According to RPBE, a (100) film of PtZnAl4 (about 9 Å thick) has a work function Φ of 4.00 eV.

Measurements on SnSe (orthorhombic (GeS-type, Pnma)) find an ionisation energy of 4.92 eV ((100) face, XPS secondary cut-off). According to PBE, a (001)-oriented surface of rock salt tin selenide (space group #225) (9.0 Å film) has an ionization energy of 4.20 eV.

At the PBEsol level, Sn₂Ge₃S₂Te₃ (space group #8) shows a unit-cell edge length a of 7.253 Å, a length of lattice vector b of 4.126 Å, a unit-cell parameter c of 16.92 Å, a mass per unit volume of 5.965 g/cm3, a ⟨dNN⟩ of 2.752 Å and an interaxial angle β in the conventional cell of 97.31 deg.

According to LDA, the neutral v_Sn defect (next to 4 Sn) in Ge₂Sn₃ (space group #12) (30-atom cell, Sn-rich) (remark: doubtful: it includes the strain energy of another functional's geometry) has a formation enthalpy of 1.58 eV.

As measured, TiAl3 (I4/mmm) has a = 3.849 Å (tetragonal). At the r2SCAN level, D022 TiAl3 (space group I4/mmm) shows a unit-cell edge length a of 3.823 Å and a unit-cell parameter c of 8.553 Å.

At the PBE level, S substituting for P in MoP (space group P-6m2) (12.5% S) shows a D(E) averaged from about 0.4 eV below to about 0.4 eV above EF of 0.397 states/eV per atom.

At the r2SCAN level, AlGa₃P₄ (space group #215) shows an average volume per atom of 20.3 Å³ per atom.

Experiment gives FeNi (P4/mmm) a volume of 11.49 Å³/atom (diffraction). At the PBEsol level, tetrataenite (FeNi) shows an average volume per atom of 10.8 Å³ per atom.

According to r2SCAN, a (100)-oriented surface of orthorhombic magnesium silicon nitride (13.2 Å film) has an electron affinity of 2.28 eV.

According to r2SCAN, a (110)-oriented surface of chalcopyrite copper indium diselenide (space group #122) (4.1 Å film) (remark: doubtful: it includes the strain energy of another functional's geometry) has a surface energy γ of 0.36 J m-2.

According to MACE-MPA-0 (machine-learned potential), a (010)-oriented surface of cesium lead bromide (space group #62) (4.5 Å film) has a surface energy γ of 0.12 J m-2.

At the SCAN level, the (001) surface of rock-salt PbSe (space group Fm-3m) (12.2 Å film) (remark: doubtful: it includes the strain energy of another functional's geometry) shows a surface energy γ of 0.22 J m-2.

At the RPBE level, a (110)-oriented surface of rock salt scandium nitride (14.2 Å film) shows a D(E) averaged from about 0.2 eV below to about 0.2 eV above EF of 0.047 states/eV per atom.

According to PBE, BaSrZrO₄ (space group #63) (remark: doubtful: it includes the strain energy of another functional's geometry) has an enthalpy of mixing ΔH_mix from the I4/mmm end members Sr₂ZrO₄ and Ba₂ZrO₄ of 11.57 meV per atom.

At the r2SCAN level, S substituting for N (next to 2 Al and 4 Ga) in Al2GaN3 (space group I4/mmm) (1 in 15) (remark: doubtful: it includes the strain energy of another functional's geometry) shows an energy of substitution of 4.38 eV.

At the SevenNet-l3i5 (machine-learned potential) level, Mn₄Ru₂SiGe (space group #115) shows an enthalpy of mixing ΔH_mix from the F4̄3m end members Mn₂RuSi and Mn₂RuGe of 7.989 meV per atom.